HSE06@PBE predicts that the BaCa$_{2}$As$_{2}$(100) surface (Cmc2$_{1}$) (6.9 Å thick layer) has an ionisation energy of 3.74 eV. PBE+D3(BJ) predicts that a neutral P vacancy in AlP (I-4m2) (under -2% of biaxial strain in the (001) plane, 32-atom cell) has a total magnetization of the cell of 0.926 μ_B and a largest local magnetic moment (spin contribution) of 0.160 μ_B. DFT-LDA predicts that Sb substituting for Sn (next to 1 Ge and 3 Si) in Sn4GeSi3 (Pm) (25% Sb) has a N(E) within ~0.4 eV of E$_{F}$ of 0.274 states/eV per atom. AM05 predicts that Zn$_{2}$SO (P$\bar{4}$m2) (remark: doubtful: it includes the strain energy of another functional's geometry) has an energy of mixing ΔE$_{mix}$ (reference states: ZnO and ZnS, both in space group F$\bar{4}$3m) of 99.51 meV per atom. DFT-LDA gives Zn$_{3}$CdCl$_{8}$ (R$\bar{3}$m) a G$_{VRH}$ of 14.37 GPa, an isotropic Young's modulus in the Voigt–Reuss–Hill (VRH) scheme of 37.27 GPa, an elastic stiffness c11 of 83.46 GPa, an elastic stiffness c12 of 29.52 GPa and an elastic stiffness c13 of 13.71 GPa. r²SCAN predicts that the Pd$_{2}$TeSe$_{3}$(100) surface (P2$_{1}$) (18.2 Å thick layer) has an ionisation energy of 4.91 eV. HSE06@PBE gives a sheet of WMo$_{3}$S$_{8}$ (Pm) (1 monolayer) an ionisation energy of 6.05 eV. GGA-PBEsol gives TiGeSi$_{2}$N$_{4}$O$_{2}$ (P1) a mean bond length at the Ti site for 4-fold coordination of 1.878 angstrom. GGA-PBEsol gives beta-Ti$_{3}$Au (Pm$\bar{3}$n) a N(E) within ~0.4 eV of E$_{F}$ of 1.070 states/eV per atom. HSEsol gives a sheet of Al5GaSe3S3 a calculated band gap of 2.76 eV. PBE+D3(BJ) predicts that Cd$_{Ga}$ in CuPt-ordered InGaAs$_{2}$ (1 in every 7 substituted) has a calculated energy gap between occupied and unoccupied states of 0.000 eV. Experimentally, BaCoO3 (P63/mmc) has an ordered moment of 0.53 μB (for Co, by neutron diffraction, on a powder). HSE predicts that 2H-BaCoO$_{3}$ (P6$_{3}$/mmc) has a largest local magnetic moment (spin contribution) of 0.923 μ_B. GGA-PBEsol predicts that V$_{Sn}^{0}$ (site 2 of 3) in SnSiGe$_{2}$ (Cm) (36-atom simulation cell) has an avg. 1NN radial relaxation around the defect (+ outward, − inward) of -0.686 angstrom and a largest host-atom relaxation distance of 2.051 angstrom. PBE+D4 predicts that In$_{3}$GaC$_{6}$N$_{12}$ (R3) has a calculated band gap of 2.08 eV. PBE0@PBE predicts that a sheet of PbSnBr4 (C2/m) (1 layer) has a conduction band minimum below the vacuum level of 3.61 eV. PET-OMat-S (machine-learned potential) predicts that HfMoN$_{2}$ (P$\bar{6}$m2) has a lowest optical phonon frequency at Γ (imaginary shown as negative) of 154.1 cm-1. r²SCAN gives Bi substituting for Ge (4-fold site) in Ge3Si3N8 (Imm2) (1 in 6) (remark: doubtful) a total magnetization of the cell of 0.248 μ_B and a largest local magnetic moment (spin contribution) of 0.051 μ_B. GGA-PBEsol predicts that As$_{P}$ (next to 1 Al and 3 Ga) in GaAlP$_{2}$ (R3m) (+4.5% biaxial strain in the (0001) plane (cubic {111}), 1 in 14 substituted) has a unit-cell edge length a of 4.031 angstrom, a c-axis length of 18.58 angstrom, a ⟨d$_{NN}$⟩ (dopant site, 4-fold coordination) of 2.488 angstrom and a relative change in volume per atom of 0.410 %. PET-OMat-S (machine-learned potential) predicts that the Ni$_{3}$Sn$_{2}$Sb$_{2}$(001) surface (C2/m) (5.1 Å thick layer) has a γ$_{surf}$ of 0.62 J/m2. HSE06@PBE predicts that a neutral F interstitial in Zr3Si3N8 (R3) (28-atom cell) has a calculated energy gap between occupied and unoccupied states of 2.099 eV, a total magnetization of the cell of 1 μ_B and a largest local magnetic moment (spin contribution) of 0.198 μ_B. PET-OMat-S (machine-learned potential) gives the (111) surface of L12 MnPt3 (Pm-3m) (8.9 Å film) a γ$_{surf}$ of 1.57 J/m2. GGA-PBEsol gives Zr3Cu4Si2 (P-62m) a formation energy from the elements of -0.59 eV/atom. PET-OMAD-S (machine-learned potential) gives YInSc$_{4}$Al$_{4}$N$_{10}$ (P$\bar{1}$) a formation energy from the elements of -1.44 eV/atom. LAK gives Mg (Fm-3m) a N(E) within ~0.4 eV of E$_{F}$ of 0.417 states/eV per atom. GGA-PBE gives the anatase-type SnO$_{2}$(001) surface (10.4 Å thick layer) a γ$_{surf}$ of 1.38 J/m2. PET-OMat-S (machine-learned potential) predicts that AlIn$_{2}$As$_{3}$ (Cmc2$_{1}$) has an energy of mixing ΔE$_{mix}$ (reference states: InAs and AlAs, both in space group P3m1) of 2.764 meV per atom. GGA-PBEsol gives a (100) film of Mg$_{2}$Ge$_{3}$O$_{8}$ (thickness: approx. 10 Å, indexing: ordered cell, substitution: Zn for outermost Mg) an ionisation energy of 6.84 eV. DFT-LDA predicts that C substituting for N (site 2 of 3) in Sc3InN4 (Fmmm) (1 in 16) (remark: doubtful) has a total magnetization of the cell of 0.012 μ_B and a largest local magnetic moment (spin contribution) of 0.003 μ_B. GGA-PBE gives Zn substituting for Al in Ti3Nb3Al2C4 (P-3m1) (25% Zn) a unit-cell edge length a of 3.109 angstrom, a c-axis length of 18.89 angstrom, a ⟨d$_{NN}$⟩ (dopant site, 12-fold coordination) of 3.002 angstrom and a relative change in volume per atom of 0.051 %. PBE+D3(BJ) gives a neutral Ta interstitial in TaMoSe4 (P-6m2) (24-atom cell) a N(E) within ~0.4 eV of E$_{F}$ of 0.433 states/eV per atom. HSE06+D3(BJ) predicts that the Mg$_{3}$ZnO$_{4}$(010) surface (C2/m) (7.6 Å thick layer) has a calculated band gap of 2.74 eV. HSE06@PBE predicts that RbKCl$_{2}$ (P4/mmm) has a calculated band gap of 6.16 eV.